Computed values

## AlCrBe4 [P-3m1]
DFT (PBE) results
largest on-site spin moment: 0.220 μB

## Sn3Ag5Au4 [P3m1], (0001) biaxial strain, ε = -1.2%
DFT (PBEsol) results
remark: doubtful
ΔE vs. the undeformed cell: 2.850 meV atom⁻¹

## Zn2SrBaGe2 [P-6m2]
MACE-MPA-0 (machine-learned potential) results
volume per atom: 26.9 A^3/atom

## Rb2N2O3Se2S [Pm], +1.6% biaxial strain in the (001) plane
DFT (PBEsol) results
maximum distance from N to its first-shell neighbors: 1.250 Å
εzz (z normal to the (001) plane): -0.625 %

## In2Mg2Ba4Si3Ge [Fmm2], uniaxial strain ε = +1% along [001]
PET-OMAD-S (machine-learned potential) results
volume per atom: 29.9 A^3/atom

## ordered Sc0.75In0.25N [P4/mmm]
SevenNet-0 (machine-learned potential) results
modulus of rigidity (Hill average): 104.8 GPa
E_VRH: 266.8 GPa
second-order elastic constant C11: 348.4 GPa
second-order elastic constant C12: 109.2 GPa
second-order elastic constant C13: 130.2 GPa
second-order elastic constant C33: 326.5 GPa

## AlSb [F-43m], -4.5% biaxial strain in the (001) plane
DFT-LDA results
remark: without LO-TO splitting
top zone-centre optical mode: 339 cm⁻¹
lab value: unstrained AlSb (F-43m): highest zone-centre phonon = 319 cm⁻¹ (infrared reststrahlen reflectivity)

## zircon-type YAsO4
PBE0@PBE results
theoretical bandgap: 6.40 eV

## ordered AlAs0.5Sb0.5 [Cm], Cm ordering, 50% unlike pairs
MACE-MPA-0 (machine-learned potential) results
modulus of rigidity (Hill average): 27.75 GPa
E_VRH: 72.22 GPa
frequency of the highest optical mode at Γ in the computed cell: 331.5 cm⁻¹
energy relative to the Cm ordering with 44% unlike pairs: -0.267 meV atom⁻¹
ν_VRH: 0.301
theoretical Vickers hardness (Hv, empirical model): 4.191 GPa

## h-ScN [P63/mmc]
DFT (PBEsol) results
volume per atom: 13.2 A^3/atom
lab value: ScN (Fm-3m): volume = 11.39 Å³/atom (diffraction)

## GeSi3 [P-6m2], -0.75% biaxial strain in the (11-20) plane
PET-OMAD-S (machine-learned potential) results
volume per atom: 20.4 A^3/atom

## lacunar spinel GaMo4Se8
r2SCAN meta-GGA results
N(E) within ~0.4 eV of EF: 0.353 states/eV per atom
spin polarisation in the vicinity of the Fermi level: -46.21 %
largest on-site spin moment: 0.238 μB

## SnCs2I6 [Fm-3m]
HSE06 hybrid DFT results
theoretical min. direct gap: 0.740 eV

## FeLiC2O6 [R32], uniaxial strain ε = -0.75% along [0001]
DFT (PBE) results
mean transverse strain ε_trans: 0.071 %

## defect chalcopyrite In2HgSe4
DFT (PBEsol) results
me*: 0.07 m_0

## GaInSSe [R3m], (0001) biaxial strain, ε = -1.6%
PBE+D3(BJ) results
εzz (z normal to the (0001) plane): 1.010 %

## ReMoS4 [P-6m2]
rev-vdW-DF2 results
enthalpy of formation: -0.71 eV/atom

## AlZrHf2 [Pmm2]
r2SCAN meta-GGA results
N(E) within ~0.2 eV of EF: 0.798 states/eV per atom
mean Fermi velocity ⟨vF⟩: 2.825 10⁵ m/s

## TiHfBaEuO6 [F-43m]
DFT (PBE) results
enthalpy of formation: -3.24 eV/atom

## Sc2AlN3 [I4/mmm]
SevenNet-l3i5 (machine-learned potential) results
second-order elastic constant C44: 157.2 GPa
ν_VRH: 0.237
longitudinal sound speed in the polycrystalline material: 9.809 km s⁻¹
transverse elastic wave velocity in the polycrystal: 5.758 km s⁻¹
Debye temperature from elastic wave velocities: 863.4 K

## Sn2Mn [I4/mcm], (100) biaxial strain, ε = -1.5%
DFT (PBEsol) results
c lattice constant: 5.240 Å
crystallographic density Dx: 8.851 g/cm^3
mean nearest-neighbour distance: 2.701 Å
shortest Sn nearest-neighbour distance: 2.741 Å
maximum distance from Sn to its first-shell neighbors: 3.455 Å
εzz (z normal to the (100) plane): 0.729 %
lab value: unstrained Sn2Mn (CuAl2 type (C16), I4/mcm): a = 6.65, c = 5.43 Å

## Ge3Si2C [P3m1], (11-20) biaxial strain, ε = -1%
GFN1-xTB (tight binding) results
N(E) within ~0.2 eV of EF: 0.128 states/eV per atom
ΔE vs. the undeformed cell: 1.222 meV atom⁻¹
avg. in-plane stress (+ = tension): -1.089 GPa

## W2Se3O, sheet
PET-OMAD-S (machine-learned potential) results
frequency of the lowest Γ-point optical mode (negative values denote imaginary frequencies): 108.9 cm⁻¹

## CuW [R-3m]
SevenNet-l3i5 (machine-learned potential) results
volume per atom: 14.5 A^3/atom